{"formula": "cubic perovskite KCdF3", "xc": "r²SCAN", "V/N [Å³ per atom]": 16.9, "experiment": "KCdF3 (Pnma): volume = 16.13 Å³/atom (diffraction)"}
{"formula": "SC16 GaAs", "case": "at a pressure of 4 GPa", "xc": "LDA", "remark": "doubtful; without LO-TO splitting", "highest-frequency Γ mode without LO–TO splitting [cm⁻¹]": 281, "experiment": "GaAs (F-43m) at ambient pressure: highest zone-centre phonon = 269 cm⁻¹ (far-infrared ellipsometry)"}
{"formula": "tetragonal In3PAs2", "sg": "I-4m2, no. 119", "xc": "GGA-PBE", "lowest optical phonon frequency at Γ (imaginary shown as negative) [cm⁻¹]": 49.09}
{"formula": "orthorhombic Ta2S5", "sg": "Pbam, no. 55", "case": "at a pressure of 3 GPa", "xc": "LDA", "V/N [Å³ per atom]": 22.1}